crystal & symmetry & case & method & remark & result & observed \\
\hline
In3AlN4 & P3m1 & - & RPBE & - & E_form -0.2 eV per atom & - \\
InGa2Al2As5 & Cm & -2% biaxial strain in the (001) plane & HSE06@PBE & - & calculated Eg 1.6 eV & - \\
HfSiO4 & C2 & - & MACE-MPA-0 (machine-learned potential) & - & average volume per atom 19 Å³ per atom & HfSiO4 (I41/amd): volume = 10.73 Å³/atom (diffraction) \\
3R-WS2 & R3m & +1.6% uniaxial strain along [11-20] & PBE+D3(BJ) & without LO-TO splitting & highest Γ-point phonon frequency 428 cm-1 & unstrained WS2 (P63/mmc): highest zone-centre phonon = 438.3 cm⁻¹ (powder, 300 K, infrared reflectance) \\